{"compound": "CoZn", "space_group": "#123", "method": "r²SCAN", "mean atomic volume [Å3/atom]": 12.1}
{"compound": "CsHg2AlSe4", "space_group": "#152", "method": "r²SCAN", "mean atomic volume [Å3/atom]": 32.0}
{"compound": "RbHfF5", "space_group": "#2", "method": "PBE0", "mean atomic volume [Å3/atom]": 14.7, "measured": "RbHfF5 (P21/c): volume 14.90 Å³/atom (diffraction)"}
{"compound": "MgTiMoO6", "space_group": "#146", "method": "r2SCANh", "mean atomic volume [Å3/atom]": 11.4}
{"compound": "Ba2SrTeO6", "space_group": "C2/m", "method": "HSE", "mean atomic volume [Å3/atom]": 15.8}
{"compound": "CaHgTi2O6", "space_group": "#94", "method": "r²SCAN", "mean atomic volume [Å3/atom]": 11.3}
{"compound": "cubic Sc2O3", "method": "r2SCAN0", "mean atomic volume [Å3/atom]": 11.8, "measured": "volume 11.80 Å³/atom (diffraction)"}
{"compound": "NiAs-type AuSn", "method": "r²SCAN", "mean atomic volume [Å3/atom]": 23.0, "measured": "volume 22.35 Å³/atom (diffraction)"}
{"compound": "Fe17O25", "space_group": "#12", "method": "r2SCAN+U", "mean atomic volume [Å3/atom]": 12.4}
{"compound": "Cu5AgBe4", "space_group": "#83", "method": "r²SCAN", "mean atomic volume [Å3/atom]": 10.6}
{"compound": "Be3AlTi4N7", "space_group": "#156", "method": "r²SCAN", "mean atomic volume [Å3/atom]": 8.8}
{"compound": "PdPtBe4", "space_group": "#31", "method": "r²SCAN", "mean atomic volume [Å3/atom]": 10.3}